Calculated properties

Compound & Symmetry & System & experimental value & Method & Atomic volume [A^3/atom] \\
\hline
NbW$_{3}$S$_{7}$Se & #6 & under uniaxial strain of -2% in the [100] direction & - & PBE+D3(BJ) & 18 \\
NbWO5 & I4mm & at 20 GPa & - & SevenNet-0 (machine-learned potential) & 14 \\
CdMgSSe & P3m1 & - & - & PET-OMAD-S+D3(BJ) (machine-learned potential) & 25 \\
GeSn$_{2}$ & #119 & - & - & PBE & 32 \\
InFeO3 & P63/mmc & - & volume = 11.67 Å³/atom (296 K, diffraction) & PET-OMat-S (machine-learned potential) & 12 \\
In$_{2}$SbAlN$_{4}$ & #82 & - & - & PBEsol & 15 \\
NaMgPO$_{3}$ & #63 & - & - & r²SCAN & 13 \\
In$_{7}$P$_{5}$As$_{2}$ & #160 & ε$_{biax}$ = +1% in the (0001) plane & - & SevenNet-0 (machine-learned potential) & 28 \\
Mn8Pd4B & Fd-3m & - & - & PBE & 16 \\
GeSb2Te4 & I-4m2 & - & - & MACE-MPA-0 (machine-learned potential) & 32 \\
zinc scandium gallium oxide (Zn$_{3}$ScGaO$_{6}$) & #160 & - & - & SevenNet-l3i5+D3(BJ) (machine-learned potential) & 12 \\
barium iron nitride (Ba$_{3}$FeN$_{3}$) & #176 & ε$_{biax}$ = -1.5% in the (0001) plane & - & MACE-MPA-0 (machine-learned potential) & 23 \\
LuSbPNF2 & Pm & +0.8% biaxial strain in the (010) plane & - & PBE & 19 \\
intermetallic Co$_{2}$NiIn & #139 & ε$_{biax}$ = +1.2% in the (001) plane & - & rVV10 & 13 \\
aluminum hafnium zirconium carbide (Al$_{4}$HfZrC$_{5}$) & #160 & under uniaxial strain of +1.5% in the [11$\bar{2}$0] direction & - & MACE-MPA-0 (machine-learned potential) & 12 \\
6H-GeC & P63mc & started as P63mc (form 1) & - & PBEsol & 12 \\
HfPtS4 & P2/m & +1% biaxial strain in the (100) plane & - & PET-OMAD-S+D3(BJ) (machine-learned potential) & 19 \\
Ag3Cu3Sn2 & Pmm2 & -1.5% biaxial strain in the (100) plane & - & PBE & 17 \\
rocksalt RbBr & #225 & - & volume = 40.65 Å³/atom (diffraction) & PBEsol & 40 \\
SrRuO3 & I4/mcm & +0.5% biaxial strain in the (110) plane & unstrained SrRuO3 (Pnma): volume = 12.08 Å³/atom (diffraction) & MACE-MPA-0 (machine-learned potential) & 13 \\
InAl3AsBi3 & Cm & - & - & r²SCAN & 31 \\
LaLuAl2O6 & R32 & at 8 GPa & - & PBE & 10 \\
yttrium scandium indium nitride (Y$_{2}$ScInN$_{4}$) & #166 & - & - & revPBE & 14 \\
BaPbOS & #160 & - & - & PBE & 25 \\